Calculated properties

* Zr$_2$SSe$_2$Te (space group P3m1): rVV10 G$_{Hill}$ 13.17 GPa, Hill-averaged Young's modulus 35.10 GPa, C11 92.96 GPa, C12 41.83 GPa, C13 16.41 GPa, C33 32.87 GPa
* elemental tin (Sn) (space group Fd-3m), under 8 GPa pressure: TPSS G$_{Hill}$ 22.66 GPa, Hill-averaged Young's modulus 61.64 GPa, C11 93.14 GPa, C12 63.52 GPa, C44 30.14 GPa; vs experimental value: Sn (Fd-3m) at ambient pressure: C12 = 33 GPa (inelastic neutron scattering data), C44 = 36.2 GPa (inelastic neutron scattering); Sn (I41/amd) at ambient pressure: shear modulus = 18.4 GPa (cast); Sn (cubic, Fd-3m) at ambient pressure: C11 = 69 GPa (single crystal); Sn (β, I41/amd) at ambient pressure: Young's modulus = 50 GPa
* NbTi$_2$VO$_8$ (space group Cm): PET-OMat-S+D3(BJ) (machine-learned potential) G$_{Hill}$ 57.21 GPa, Hill-averaged Young's modulus 154.3 GPa, ν$_{VRH}$ 0.349, longitudinal wave speed c$_L$ in a polycrystal 7.832 km s⁻¹, v$_t$ (polycrystal) 3.775 km s⁻¹, Θ$_D$ (elastic) 541.9 K
* MgCdHgSe3 (space group P3m1): PBEsol G$_{Hill}$ 14.74 GPa, Hill-averaged Young's modulus 40.25 GPa, C11 75.90 GPa, C12 41.17 GPa, C13 34.83 GPa
* In6PAs2Sb3 (space group P3m1): PBEsol G$_{Hill}$ 23.53 GPa, Hill-averaged Young's modulus 60.89 GPa, C11 85.07 GPa, C12 32.72 GPa, C13 28.44 GPa, C33 93.05 GPa
* In3Ga2AlP6 (space group P3m1): GFN1-xTB (tight binding) G$_{Hill}$ 30.37 GPa, Hill-averaged Young's modulus 79.57 GPa, C11 110.1 GPa, C12 49.52 GPa, C13 41.59 GPa, C33 145.5 GPa
* wurtzite InAs (space group P63mc): PBEsol G$_{Hill}$ 25.35 GPa, Hill-averaged Young's modulus 65.98 GPa, total energy per atom referenced to the zinc-blende (B3) structure 8.64 meV/atom, ν$_{VRH}$ 0.301, hardness (Vickers, empirical estimate) 3.828 GPa, longitudinal wave speed c$_L$ in a polycrystal 3.999 km s⁻¹; vs experimental value: InAs (F-43m): shear modulus = 29.5 GPa (isotropic average of measured elastic constants), Young's modulus = 74 GPa, Poisson's ratio = 0.28 (polycrystal), microindentation hardness = 380 kgf/mm², longitudinal speed of sound = 4.35 km/s
* B$_2$NP (space group P-4m2): MACE-MPA-0 (machine-learned potential) (remark: doubtful: it relaxed to a cell whose proportions differ from the given one's by over 8%) G$_{Hill}$ 90.52 GPa, Hill-averaged Young's modulus 230.2 GPa, C11 244.9 GPa, C12 58.36 GPa, C13 177.3 GPa, C33 378.7 GPa
* In4Al4As7Sb (space group Pm): MACE-MPA-0 (machine-learned potential) G$_{Hill}$ 25.03 GPa, Hill-averaged Young's modulus 65.88 GPa
* rocksalt zirconium monosulfide: PET-OMAD-S (machine-learned potential) G$_{Hill}$ 45.91 GPa, Hill-averaged Young's modulus 123.8 GPa, C11 319.9 GPa, C12 43.27 GPa, C44 17.06 GPa, ν$_{VRH}$ 0.348
* antimony(III,V) oxide (SbO$_2$) (space group Fm-3m): PET-MAD-S 1.6 (machine-learned potential) G$_{Hill}$ 87.33 GPa, Hill-averaged Young's modulus 228.4 GPa, C11 394.7 GPa, C12 99.77 GPa, C44 60.61 GPa, ν$_{VRH}$ 0.308
* Fe$_2$Co$_2$Pd (space group I4mm): MACE-MPA-0 (machine-learned potential) (remark: doubtful: it relaxed to a cell whose proportions differ from the given one's by over 8%) G$_{Hill}$ 63.60 GPa, Hill-averaged Young's modulus 170.4 GPa, C11 224.1 GPa, C12 137.3 GPa, C13 166.8 GPa, C33 202.9 GPa
* TaNiAl2 (space group I4/mmm): PET-OMat-S (machine-learned potential) G$_{Hill}$ 27.41 GPa, Hill-averaged Young's modulus 77.15 GPa, C11 165.2 GPa, C12 122.1 GPa, C13 131.4 GPa, C33 151.9 GPa
* PbSi$_4$C$_5$ (space group R3m): SevenNet-l3i5 (machine-learned potential) G$_{Hill}$ 100.7 GPa, Hill-averaged Young's modulus 258.3 GPa, C11 352.7 GPa, C12 139.0 GPa, C13 106.8 GPa, C33 372.8 GPa
* MgCoO2 (space group P3m1): rigid-ion Morse (force field) G$_{Hill}$ 31.45 GPa, Hill-averaged Young's modulus 86.62 GPa, C11 170.5 GPa, C12 111.2 GPa, C13 98.60 GPa, C33 124.4 GPa
* In$_2$GaAlSb$_4$ (space group Pm): PET-OMAD-S (machine-learned potential) G$_{Hill}$ 21.04 GPa, Hill-averaged Young's modulus 54.64 GPa, ν$_{VRH}$ 0.298, hardness (Vickers, empirical estimate) 3.177 GPa, longitudinal wave speed c$_L$ in a polycrystal 3.701 km s⁻¹, v$_t$ (polycrystal) 1.984 km s⁻¹
* V3AlC2 (space group P63/mmc): MACE-MPA-0 (machine-learned potential) G$_{Hill}$ 131.6 GPa, Hill-averaged Young's modulus 331.9 GPa, C11 389.1 GPa, C12 140.3 GPa, C13 158.2 GPa, C33 392.9 GPa
* In$_3$GaSb$_4$ (space group P-43m): PET-OMAD-S (machine-learned potential) G$_{Hill}$ 21.32 GPa, Hill-averaged Young's modulus 54.76 GPa, C11 60.98 GPa, C12 32.98 GPa, C44 28.26 GPa, ν$_{VRH}$ 0.284
* Os$_4$GeSi$_3$ (space group R3): SevenNet-l3i5 (machine-learned potential) G$_{Hill}$ 59.12 GPa, Hill-averaged Young's modulus 158.2 GPa, C11 271.1 GPa, C12 118.0 GPa, C13 104.9 GPa, C33 267.3 GPa
* gallium(III) antimonide (GaSb): PBE+D3(BJ) G$_{Hill}$ 30.41 GPa, Hill-averaged Young's modulus 76.14 GPa, C11 79.33 GPa, C12 37.04 GPa, C44 38.80 GPa, ν$_{VRH}$ 0.252; vs experimental value: shear modulus = 35.4 GPa (zincblende, isotropic polycrystal average), Young's modulus = 88 GPa (zincblende, isotropic polycrystal average), C11 = 88.5 GPa (ZnS type, single crystal, adiabatic), C12 = 40.33 GPa (cubic, single crystal, 298 K), C44 = 43.2 GPa (ZnS type, single crystal, adiabatic), Poisson's ratio = 0.248 (isotropic average of measured elastic constants)
* MgGeN2 (space group P3m1): PBE G$_{Hill}$ 70.18 GPa, Hill-averaged Young's modulus 178.0 GPa, C11 234.3 GPa, C12 88.46 GPa, C13 59.35 GPa, C33 267.6 GPa
* Mg$_2$HgZnO$_4$ (space group P4/mmm): MACE-MPA-0 (machine-learned potential) G$_{Hill}$ 47.35 GPa, Hill-averaged Young's modulus 127.3 GPa, C11 175.4 GPa, C12 118.1 GPa, C13 115.7 GPa, C33 173.3 GPa
* lithium bismuthate (LiBiO$_3$) (space group R-3): SevenNet-0+D3(BJ) (machine-learned potential) G$_{Hill}$ 24.18 GPa, Hill-averaged Young's modulus 65.15 GPa, C11 155.5 GPa, C12 73.62 GPa, C13 31.14 GPa, C33 93.59 GPa
* skutterudite LaRu$_4$As$_{12}$: PET-OMAD-S (machine-learned potential) G$_{Hill}$ 77.42 GPa, Hill-averaged Young's modulus 191.9 GPa, C11 233.3 GPa, C12 67.22 GPa, C44 73.90 GPa, ν$_{VRH}$ 0.239